First-principles data

According to B3LYP, Ca_Ga in Ga2S2Te in I41md (6.25% Ca substitution) has a total magnetization of the cell of 1 μ_B and a largest on-site spin moment of 0.542 μ_B.
In the lab, undoped Mg2SiO4 (Pnma) shows an optical gap of 8.4 eV (optical absorption and reflectivity). According to r²SCAN, C substituting for O in Mg2SiO4 in Fd-3m (1 in 32) has a calculated widest gap in the density of states around EF of 2.863 eV and a calculated electronic gap between occupied and empty levels of 2.863 eV.
At the PBEsol level, In4Mg5Pd4 in P-1 shows a N(E) within ~0.4 eV of EF of 0.277 states/eV per atom.
At the HISS level, a 2D form of InSbTe3 in Pnma (1-layer) shows a conduction-band effective mass of 0.63 m0.
At the PBEsol level, the CaCu2Si(10-10) surface in R-3m (d_slab = 5.9 Å) shows a calculated energy gap of 0.00 eV.
According to r2SCAN+SOC, a neutral N vacancy (site 3 of 4) in V3Mo5N8 in P2/m (32-atom cell) has a N(E) within ~0.4 eV of EF of 0.392 states/eV per atom.
According to PBEsol, Ag2AuPt in C2/m has a cell volume per atom of 16.2 Å^3/atom.
According to LDA, Pt6Cu5As in Immm has a N(E) within ~0.4 eV of EF of 0.470 states/eV per atom.
According to r2SCAN+SOC, Zn_Ga in GaIr2Y5 in Fmmm (substituted fraction x = 1/4) has a N(E) within ~0.4 eV of EF of 0.836 states/eV per atom.
According to r²SCAN, Ta2NbMo13 in P4/mmm has a cell volume per atom of 16.0 Å^3/atom.
According to HSE06, Rh9BiP5 in P2 (far pair) has a N(E) within ~0.4 eV of EF of 0.304 states/eV per atom.
At the HISS level, Li3Ce2C4O12F in P63/mmc shows a magnetization M of 0.09 μ_B/atom.
According to r²SCAN, Si_P in FePSe in P21/c (substituted fraction x = 1/12) has a lattice constant a of 5.729 Å, a lattice parameter b of 5.700 Å, a unit cell dimension c of 5.778 Å, a mean dopant-site bond length (CN = 4) of 2.351 Å and a ΔV_atom/V_atom of 0.280 %.
According to MACE-MPA-0 (machine-learned potential), Cd2MgO4Zn in Cmmm has a modulus of rigidity (Hill average) of 42.15 GPa, a polycrystalline Young's modulus (Hill) of 112.5 GPa, a ν_VRH of 0.334, a polycrystalline longitudinal sound velocity of 5.139 km/s, a polycrystalline transverse sound velocity of 2.564 km/s and a ΘD (elastic) of 371.5 K.
According to vdW-DF2, Sn_Mg (next to 4 Mg and 4 Zr) in Mg2RhZr in F-43m (substituted fraction x = 1/16) has a N(E) within ~0.4 eV of EF of 0.759 states/eV per atom.
At the PET-MAD-S 1.6 (machine-learned potential) level, Mo2Pt5Rh2 in C2/m shows a lowest q = 0 optical phonon frequency ν_opt (minus sign if imaginary) of 85.62 1/cm.
According to r²SCAN, Pt_Nb× (site 2 of 2) in a sheet of Nb2PtS8Sn (supercell size: 36 atoms) has a N(E) within ~0.4 eV of EF of 0.243 states/eV per atom.
According to HSE12, the In3Mg3Pt2Rh(10-10) surface in P-62m (d_slab = 6.7 Å) has a N(E) within ~0.2 eV of EF of 0.372 states/eV per atom.
According to PBEsol, a neutral Se vacancy (next to 2 Cr and 1 Nb) in a sheet of NbCr2Se6 (27-atom cell) has a vertical distance between the top and bottom atoms of 3.346 Å, an average outward movement of the atoms coordinating the defect site of 0.211 Å and a largest displacement of a host atom of 0.332 Å.
According to HSE06, the In2Se(10-10) surface in P-3m1 (d_slab = 10.5 Å) has a calculated energy gap of 0.00 eV.
At the LDA level, Ba2HfSe4 in I4/mmm shows a calculated smallest valence-to-conduction band gap at the same k-point of 0.566 eV.
According to HSEsol+SOC, the CsO4OsRb(100) surface in I-4 (d_slab = 6.6 Å) has a calculated energy gap of 2.51 eV.
At the vdW-DF3-opt2 level, ordered Ga0.5Al0.5Cl2 in P21/c (remark: doubtful: it includes the strain energy of another functional's geometry) shows a formation energy of -1.48 eV atom⁻¹.
According to r2SCAN+D3(BJ), Hf_i× in ordered Hf0.5Ti0.5Br3 in P-31m (vs. pure elements, 24 atoms/cell) (remark: doubtful: the reference from which the result counts may be unsound) has an energy of formation of 1.53 eV.